First-principles data

SrBe2P2 (space group I4/mmm) / HSE / wavenumber of the lowest-lying optical phonon at the Brillouin zone centre (negative if imaginary) 113.5 1/cm
GaAl2As2Bi (space group Cm) / GGA-PBEsol (remark: doubtful: the gap is so narrow that the bands may be crossed or inverted) / theoretical electronic band gap 0.09 eV
ordered BeCdSe0.5Te1.5 (space group Amm2) / r²SCAN+SOC / mean atomic volume 26.9 A^3/atom
V2Ir3Mg (space group P4/mmm), with the lattice vectors of V2Ir3Al / HSE / theoretical electronic band gap 0.00 eV
Sr5Mg (space group P-6m2) / r²SCAN+SOC / DOS near EF (about ±0.2 eV) 1.314 states/eV per atom
ordered ScNi4Al0.5In0.5 (space group Immm) / HSE / DOS near EF (about ±0.4 eV) 0.440 states/eV per atom / G_Hill 62.09 GPa / aggregate Young's modulus Y (VRH) 162.9 GPa / highest phonon frequency at q = 0 for the cell used in the calculation 453.7 1/cm / ν_VRH 0.312 / longitudinal acoustic velocity (polycrystalline average) 5.670 km/s
CaMg2Ga2N4 (space group Cm) / evGW0@r²SCAN / theoretical electronic band gap 3.00 eV
Zr2BiSb (space group R3m), -0.75% axial strain in the [0001] direction / HSE / mean atomic volume 25.3 A^3/atom
MgHf2Sn (space group P4/mmm) / revTPSS / ΔHf -0.22 eV/atom
B2NP (space group P-4m2), under biaxial strain of +2% in the (001) plane / GGA-PBEsol (remark: without LO-TO splitting) / highest optical phonon frequency at Γ 888 1/cm
CuAlCl4 (space group I-4) / GGA-PBEsol / wavenumber of the lowest-lying optical phonon at the Brillouin zone centre (negative if imaginary) 58.23 1/cm
Zr3W2AlC2 (space group P3m1) / HSE / theoretical electronic band gap 0.00 eV
GaAlNSb (space group Cc) / TM / theoretical electronic band gap 0.59 eV
L12 MnPt3, under biaxial strain of +1.6% in the (110) plane, other dimensions fixed / PBEsol+SOC / theoretical electronic band gap 0.00 eV
ordered Lu2Si1.5Ge0.5O7 (space group Pm) / GGA-PBEsol / wavenumber of the lowest-lying optical phonon at the Brillouin zone centre (negative if imaginary) 80.10 1/cm / average electronic part of the relative permittivity 3.496 / direction-averaged n(0) 1.870
ScPd2Cu (space group I4/mmm) / HSE / DOS near EF (about ±0.2 eV) 0.254 states/eV per atom / mean magnitude of the group velocity on the Fermi surface 8.263 10⁵ m/s
FeNi7 (space group Fm-3m) / r²SCAN / total magnetic moment per atom 1.02 μ_B/atom
NbIr (space group P2/m) / PET-OMat-S (machine-learned potential) / wavenumber of the lowest-lying optical phonon at the Brillouin zone centre (negative if imaginary) 77.59 1/cm
Pb2CGe (space group P63mc) / GGA-PBEsol / mean atomic volume 24.6 A^3/atom
Cu2Ag2SnSb (space group P4mm) / HISS+SOC / DOS near EF (about ±0.2 eV) 0.245 states/eV per atom
TiPtS2Se2 (space group P3m1), -3% axial strain in the [1-100] direction / HSE06+D3(BJ) / mean atomic volume 19.0 A^3/atom
GePb8C (space group R3m) / HSE / theoretical electronic band gap 0.00 eV
HfZr3CN3 (space group P3m1) / GGA-PBEsol / wavenumber of the lowest-lying optical phonon at the Brillouin zone centre (negative if imaginary) 101.7 1/cm / ρph(300 K) in the ab plane 29.79 μΩ-cm / phonon resistivity ρph parallel to c at T = 300 K 11.68 μΩ-cm / EPC constant λ 0.404 / mean free path of electrons at 300 K 7.989 nm
NbSnPtS6 (space group P3m1) / rVV10 / C33 39.82 GPa / C44 13.52 GPa / ν_VRH 0.253
Mg2GeO4 (space group Cmc21) / DD-PBE0 / theoretical electronic band gap 6.48 eV; vs expt.: Mg2GeO4 (spinel, Fd-3m): optical gap = 5.1 eV (film, spectroscopic ellipsometry)
Hg3Zn4Se7 (space group I-4m2), with the lattice vectors of Hg3Zn4S7 / r²SCAN / mean nearest-neighbour distance 2.392 Å / mean Se-site bond distance (CN = 4) 2.435 Å
Na2SnF6 (space group P-31m) / AM05 / average electronic part of the relative permittivity 1.983 / direction-averaged n(0) 1.408 / refractive index difference ne − no 0.003
ordered Si0.5Sn0.5 (space group P63mc) / GFN1-xTB (tight binding) (remark: without LO-TO splitting) / highest optical phonon frequency at Γ 358 1/cm
FeB2 (space group P63/mmc) / r²SCAN+SOC / theoretical electronic band gap 0.00 eV
Ag5Pt (space group Pmmm) / AM05 (remark: doubtful: it includes the strain energy of another functional's geometry) / ΔHf 0.02 eV/atom
InPS4 (space group I-4), uniaxial ε_[001] = +1.5%, ε⊥ = 0 / DD-RSH-CAM / theoretical electronic band gap 4.02 eV; vs expt.: unstrained InPS4 (I-4): band gap = 3.44 eV
CaPbCdO2Cl2 (space group Cm) / r²SCAN / mean atomic volume 20.8 A^3/atom